Calculated properties

- CdHg$_{4}$Se$_{2}$Te$_{3}$ (R3m, No. 160): GAM ΔE$_{f}$ -0.1 eV/atom
- manganese gallium nitride (Mn$_{3}$GaN) (P4/mmm, No. 123): SevenNet-0 (machine-learned potential) (remark: not the ground state) volume per atom 11 Å³ per atom [expt.: Mn3GaN (Pm-3m): volume 11.85 Å³/atom (diffraction)]
- Nb3Cr (Immm): PBEsol (remark: without LO-TO splitting) top zone-centre optical mode 256 1/cm
- LaPt$_{2}$TiZn (I-4m2, No. 119): r2SCAN near-Fermi-level density of states (DOS, window half-width ≈ 0.2 eV) 1.022 states/eV per atom
- V2CP MAX phase (P63/mmc): HSE06 theoretical band gap 0.0 eV
- AgAlBaGe$_{2}$ (I-4m2, No. 119): BEEF-vdW near-Fermi-level density of states (DOS, window half-width ≈ 0.2 eV) 0.422 states/eV per atom
- Br$_{2}$Cl$_{2}$CsOTa (C2, No. 5): PBEsol bulk elastic modulus 14 GPa
- Cs$_{2}$LiNaS$_{2}$ (C2/m, No. 12): PBEsol+D3(BJ) (remark: doubtful) hole conductivity effective mass (directional harmonic mean) 1.115 m_e
- S$_{3}$Se$_{2}$TeTi$_{3}$ (P3m1, No. 156): LDA near-Fermi-level density of states (DOS, window half-width ≈ 0.2 eV) 0.374 states/eV per atom
- KNSeSr$_{2}$ (P4/mmm, No. 123): PBEsol stiffness matrix element C44 16.93 GPa, ν (Hill average) 0.227, aggregate compressional wave velocity V$_{P}$ 4.441 km s⁻¹, transverse sound velocity v$_{t}$ of the polycrystalline aggregate 2.640 km s⁻¹, θ$_{D}$ from the mean sound velocity 292.2 K
- Hf4AuSiC2 (P-6m2), on the lattice of Ta4AuSiC2: PBEsol theoretical band gap 0.0 eV
- S$_{3}$Se$_{2}$TeZr$_{3}$ (Cm, No. 8), +0.75% (001) biaxial strain: rVV10 (remark: doubtful: the gap is so narrow that the bands may be crossed or inverted) theoretical band gap 0.0 eV